compound  symmetry  functional  result  expt.
Al16Sb15AsO48  R3  optB86b-vdW  volumetric mass density 4.59 g/cm³; energy relative to competing phases 13 meV per atom  -
MgO3Zn2  No. 36  G0W0 with spin-orbit coupling  computed energy gap 4.12 eV  MgO3Zn2 (alloy, P63mc): band gap = 3.99 eV (film, optical transmission)
Y3GaO6  Cmc21  HSEsol  atomic volume 12.9 Å3/atom  -
(001)-oriented Ge4ScZr surface  No. 38  the study of adsorption in HSE06+D4 (starting from r²SCAN's structures)  H adsorption energy (HSE06+D4) -0.17 eV; S adsorption energy (HSE06+D4) -1.64 eV; difference in adsorption energies ΔE_ads(H) − ΔE_ads(S) from D4-corrected HSE06 1.47 eV  -